Rb2Te (P4/nmm)
functional: PET-OMAD-S (machine-learned potential)
atomic volume: 46 A^3/atom

Ge2 Si2 Ta1 Ti3 (#47)
functional: MACE-MPA-0 (machine-learned potential)
atomic volume: 16 A^3/atom

Br2 Ca1 H4 O2 (#12)
functional: B3LYP
atomic volume: 20 A^3/atom

Hf1 Pt1 Rh1 (#194)
functional: DFT-r2SCAN
atomic volume: 16 A^3/atom

Ba2 O8 Sr1 V2 (#166)
functional: revTPSS
atomic volume: 15 A^3/atom

Cu3 Nb1 (#221)
functional: DFT-r2SCAN
atomic volume: 14 A^3/atom

hexagonal close-packed Mg, -2.4% strain applied along the [11-20] axis
functional: AM05
atomic volume: 22 A^3/atom
observed: unstrained Mg (P63/mmc): volume = 23.24 Å³/atom (diffraction)

CdZnS2 (R3m), -1.6% uniaxial strain along [0001]
functional: MACE-MPA-0 (machine-learned potential)
atomic volume: 23 A^3/atom